Computed values

At the LDA level, CuAgCl<sub>2</sub> [P3m1] shows a volume of 20.1 Å³ per atom.
Experimentally, SiC (F-43m) has a = 4.36 Å (3C, 300 K) and a density of 3.2 g/cm³ (cubic, 298 K). At the PBEsol level, 3C-SiC [F-43m] shows a lattice constant a of 4.357 Å, a density of 3.220 g/cm³ and a mean distance to the nearest neighbour of 1.887 Å.
According to PBEsol, Al<sub>6</sub>WTa [P4/mmm] has a density of states within about 0.2 eV of the Fermi level of 0.432 states/eV per atom.
In experiments on NaNbO3 (Pbcm), the smallest direct gap is 4.45 eV (295 K, spectroscopic ellipsometry). According to GW (G₀W₀@PBE), sodium niobate (NaNbO<sub>3</sub>) [R3m] has a calculated smallest direct gap of 4.930 eV.
According to PBE+D3(BJ), NbMoS<sub>2</sub>Se<sub>2</sub> [P3m1] has a density of states within about 0.2 eV of the Fermi level of 0.468 states/eV per atom.
In the lab, Ga2AlN3 (alloy, P63mc) shows a band gap of 4.09 eV (film, photoluminescence peak). At the HSE06@PBE level, Ga2AlN3 [P3m1] (+1.5% biaxial strain in the (0001) plane, other dimensions held) shows a calculated smallest direct gap of 3.258 eV.
At the SevenNet-l3i5 (machine-learned potential) level, FeBi<sub>2</sub>ScO<sub>6</sub> [R3] (remark: without LO-TO splitting) shows a highest zone-center phonon of 613 cm⁻¹.
At the PBE+D3(BJ) level, LuNbSe4 [P-6m2] shows a formation energy of -0.90 eV per atom.
In experiments on CrB2 (P6/mmm), the ordered moment is 0.5 μB (for Cr, in a cycloidal order, by neutron scattering, on a very thin sample). According to r²SCAN, AlB2-type chromium diboride (external pressure of 4 GPa) has a density of states within about 0.2 eV of the Fermi level of 0.378 states/eV per atom, a mean Fermi velocity of 3.404 10⁵ m/s, a spin polarisation near the Fermi level of 67.39 % and a largest spin moment on one atom of 2.128 μB.
At the PBE+D3(BJ) level, LaB2 [I4/mmm] (on the lattice of LaC2) shows a density of states within about 0.2 eV of the Fermi level of 0.418 states/eV per atom and a mean Fermi velocity of 7.040 10⁵ m/s.
According to PET-OMat-S (machine-learned potential), CoNi3B2 [Fmm2] (-3% uniaxial strain along [001]) has a volume of 8.6 Å³ per atom.
At the PBE level, Cd2Sc2AlGaO8 [Pm] (remark: doubtful: it includes the strain energy of another functional's geometry) shows a formation energy of -2.34 eV per atom.
At the SCAN level, HfScLa<sub>2</sub> [Pmm2] shows a density of states within about 0.2 eV of the Fermi level of 1.484 states/eV per atom and a mean Fermi velocity of 2.038 10⁵ m/s.
According to TPSS, GaIn<sub>5</sub>As<sub>6</sub> [Cm] (+4.5% shear deformation between [001] and [010]) has an energy relative to the unstrained cell of 5.061 meV/atom and a shear stress of 1.311 GPa.
At the r²SCAN level, NiTiSi [P-62m] (remark: doubtful) shows a density of states within about 0.2 eV of the Fermi level of 0.305 states/eV per atom.
At the PBE level, ZnPtNbY [Pm] ((001) plane strained biaxially by +1%) shows a density of states within about 0.2 eV of the Fermi level of 0.873 states/eV per atom, a mean Fermi velocity of 2.634 10⁵ m/s, an energy relative to the unstrained cell of 1.340 meV/atom and a mean in-plane stress, positive in tension of 1.144 GPa.
At the r²SCAN level, ZnLaSbSe [P4/nmm] shows a formation energy of -1.11 eV per atom.
According to r²SCAN, In<sub>6</sub>N<sub>5</sub>P [P3m1] has a formation energy of -0.05 eV per atom.
According to PBE, Ca2WMoO8 [C2] (-1% biaxial strain in the (010) plane) has a longest distance from O to its first shell of neighbours of 1.927 Å and a strain normal to the (010) plane of 1.540 %.
According to PBE, Nb<sub>3</sub>Zr<sub>2</sub>C<sub>2</sub>N<sub>3</sub> [I4mm] ((100) plane strained biaxially by -1.5%) has a lattice constant c of 22.42 Å, a density of 7.691 g/cm³, a mean distance to the nearest neighbour of 2.205 Å, a shortest distance from C to its first shell of neighbours of 2.165 Å, a longest distance from C to its first shell of neighbours of 2.306 Å and a strain normal to the (100) plane of 1.177 %.
Experimentally, In (I4/mmm) has a C44 of 6.51 GPa (tetragonal, single crystal, 300 K, adiabatic), a Poisson's ratio of 0.45 (cast), a longitudinal speed of sound of 2460 m/s (tetragonal, 293 K), a transverse speed of sound of 0.71 km/s (A6 (tetragonal)) and a Debye temperature of 109 K (tetragonal). At the PET-OMAD-S (machine-learned potential) level, body-centered tetragonal indium (remark: doubtful) shows an elastic constant C44 of 13.24 GPa, a Poisson's ratio (Hill average) of 0.436, a longitudinal speed of sound in a polycrystal of 2.575 km/s, a transverse speed of sound in a polycrystal of 0.865 km/s and an elastic Debye temperature of 99.37 K.
At the PBE level, ScLiAs<sub>2</sub>O<sub>7</sub> [C2] shows an electron effective mass of 0.59 electron masses.
According to PBE+D3(BJ), Mo4SSe5Te2 [Pm] (-2.25% uniaxial strain along [010]) has a hole mass (harmonic mean over directions) of 1.354 m_e, an energy relative to the unstrained cell of 5.982 meV/atom and a uniaxial stress, positive in tension of -4.150 GPa.
At the HSE06 level, Ruddlesden-Popper strontium orthotitanate (external pressure of 10 GPa) shows a calculated smallest direct gap of 3.667 eV.
According to PBE, Cr<sub>2</sub>BiYO<sub>6</sub> [R3] ((0001) plane strained biaxially by +3.6%) has a lattice constant a of 5.725 Å, a lattice constant c of 13.69 Å, a density of 6.382 g/cm³, a mean distance to the nearest neighbour of 2.098 Å, a shortest distance from Cr to its first shell of neighbours of 2.018 Å and a longest distance from Cr to its first shell of neighbours of 2.155 Å.
According to PBE, AuLaO<sub>2</sub> [P-6m2] has a volume of 18.7 Å³ per atom.
At the rev-vdW-DF2 level, ScGeBi3S7 [P3m1] shows a calculated band gap of 0.89 eV.
According to LDA, TaSi [P6<sub>3</sub>/mmc] (external pressure of 1.5 GPa) has a lattice constant a of 4.320 Å, a lattice constant c of 4.912 Å, a density of 8.745 g/cm³, a mean distance to the nearest neighbour of 2.456 Å, a shortest distance from Si to its first shell of neighbours of 2.456 Å and a longest distance from Si to its first shell of neighbours of 2.494 Å.
At the SevenNet-l3i5 (machine-learned potential) level, WHfCN [P4/mmm] (on the lattice of TiHfCN) shows a bulk modulus of 267 GPa.
At the GLLB-SC level, ScGe<sub>2</sub>SbTe<sub>5</sub> [P3m1] shows an electron effective mass of 0.67 electron masses.
At the PBEsol level, ZrSc<sub>2</sub>As<sub>2</sub>Se<sub>2</sub> [Pmmm] ((010) plane strained biaxially by +4.5%) shows a density of states within about 0.2 eV of the Fermi level of 0.457 states/eV per atom, an energy relative to the unstrained cell of 55.37 meV/atom and a mean in-plane stress, positive in tension of 8.073 GPa.
According to PET-OMat-S (machine-learned potential), CrTaO4 [Pmn21] has a volume of 12.6 Å³ per atom.